First-principles data

According to r²SCAN, cubic Mg2Si (Fm-3m) (+1.2% strain applied along the [001] axis) has a volume of 21.4 Å³/atom. Measurements on unstrained Mg2Si (Fm-3m) find a volume of 21.34 Å³/atom (diffraction).
According to PBEsol, HfRuCoGa (F-43m) has a Drude plasma energy (mean over directions) of 1.772 eV, a resistivity times mean free path, ρλ (mean over directions) of 67.75 10⁻¹⁶ Ω m², a Poisson's ratio (Hill average) of 0.295, a longitudinal speed of sound in a polycrystal of 5.314 km/s, a transverse speed of sound in a polycrystal of 2.866 km/s and an elastic Debye temperature of 394.6 K.
At the LDA level, tetragonal MnFeTe2 (P-4m2) shows a net magnetic moment of 0.93 μB/atom.
At the r²SCAN level, Sc2Ni2Si (Immm) shows a density of states within about 0.2 eV of the Fermi level of 0.732 states/eV per atom, a Drude plasma energy (mean over directions) of 4.415 eV and a resistivity times mean free path, ρλ (mean over directions) of 10.90 10⁻¹⁶ Ω m².
According to OFR2, tetragonal HfTaAl2 (P4/mmm) has a volume of 17.3 Å³/atom.
According to PET-OMat-S (machine-learned potential), cubic Pd2P (Fm-3m) has a volume of 15.7 Å³/atom.
At the PBEsol level, TiSi3O8 (P2/m) shows a lowest optical phonon at the zone centre (negative if imaginary) of 87.31 cm⁻¹, a mean lattice thermal conductivity at 300 K of 28.31 W/(m K) and a mean lattice thermal conductivity at 300 K with a single isotope of each element of 28.59 W/(m K).
According to r2SCAN+SOC, orthorhombic Hf2N (Pnnm) has a density of states within about 0.2 eV of the Fermi level of 0.391 states/eV per atom and an energy relative to the P-3m1 structure of 8.65 meV/atom.
At the PET-OMat-S (machine-learned potential) level, KNaSrSn (F-43m) shows a longitudinal speed of sound in a polycrystal of 3.210 km/s, a transverse speed of sound in a polycrystal of 1.875 km/s and an elastic Debye temperature of 190.7 K.
At the r²SCAN level, orthorhombic BaLa2Zn2 (Cmmm) (remark: without LO-TO splitting) shows a highest zone-center phonon frequency of 164 cm-1.
According to HSE06+D3(BJ), rhombohedral Sr3Bi2Se6 (R-3m) (-0.5% strain applied along the [1-100] axis) has a computed band gap of 1.29 eV.
According to PET-OMAD-S (machine-learned potential), tetragonal Hf4RhIn (P4/mmm) (+1.2% biaxial strain parallel to (001)) (remark: without LO-TO splitting) has a highest zone-center phonon frequency of 160 cm-1.
At the r²SCAN level, tetragonal Cu2GaSi (P4/mmm) shows a density of states within about 0.2 eV of the Fermi level of 0.316 states/eV per atom, a Drude plasma energy (mean over directions) of 9.249 eV, a Drude plasma energy (in the basal plane) of 9.768 eV, a Drude plasma energy (along c) of 8.111 eV, a resistivity times mean free path, ρλ (mean over directions) of 6.976 10⁻¹⁶ Ω m² and a resistivity times mean free path, ρλ (in the basal plane) of 6.228 10⁻¹⁶ Ω m².
According to optB86b-vdW, GaSb ((001) plane strained biaxially by +2%, remaining dimensions unchanged) (remark: without LO-TO splitting) has a highest zone-center phonon frequency of 206 cm-1. When GaSb (F-43m) is measured, the highest zone-centre phonon is 226 cm⁻¹ (by Raman scattering, on a bulk sample).
According to PBEsol, tetragonal TaRhAu2 (P4/mmm) has a lowest optical phonon at the zone centre (negative if imaginary) of 40.08 cm⁻¹.
According to r²SCAN, calcite-type ZnCO3 (-2% biaxial strain parallel to (11-20)) has a volume of 9.1 Å³/atom. When unstrained ZnCO3 (R-3c) is measured, the volume is 9.39 Å³/atom (diffraction).